{"compound": "YZrSb", "space_group": "P4/nmm", "method": "SevenNet-0 (machine-learned potential)", "volume [Å³ per atom]": 25.6}
{"compound": "InSnSb", "space_group": "P3m1", "system": "+0.75% uniaxial strain along [0001]", "method": "LAK", "volume [Å³ per atom]": 34.0}
{"compound": "MgZrRu4", "space_group": "F-43m", "system": "+3% biaxial strain in the (001) plane", "method": "BLYP", "volume [Å³ per atom]": 17.3}
{"compound": "BaAu", "space_group": "R-3m", "lab value": "BaAu (Pnma): volume 32.83 Å³/atom (diffraction)", "method": "BEEF-vdW", "volume [Å³ per atom]": 42.8}
{"compound": "Sc2In2YN5", "space_group": "C2/m", "method": "PET-OMat-S (machine-learned potential)", "volume [Å³ per atom]": 12.8}
{"compound": "MgCd2HgSeTe3", "space_group": "Cm", "method": "AM05", "volume [Å³ per atom]": 33.0}
{"compound": "rock-salt MgSe", "space_group": "Fm-3m", "system": "+1.5% biaxial strain in the (110) plane", "method": "DFT-LDA", "volume [Å³ per atom]": 20.0}
{"compound": "WSi2C3", "space_group": "Imm2", "method": "BEEF-vdW", "volume [Å³ per atom]": 11.4}
{"compound": "Ca3AlGaAs4", "space_group": "C2", "method": "PET-OMat-S (machine-learned potential)", "volume [Å³ per atom]": 24.8}
{"compound": "YGeTe3", "space_group": "P-31m", "method": "HSE06+D3(BJ)", "volume [Å³ per atom]": 31.2}
{"compound": "Ti3TaAl2C2", "space_group": "P3m1", "method": "HSE", "volume [Å³ per atom]": 13.8}
{"compound": "PdRh2Zn", "space_group": "I-4m2", "method": "HISS", "volume [Å³ per atom]": 13.7}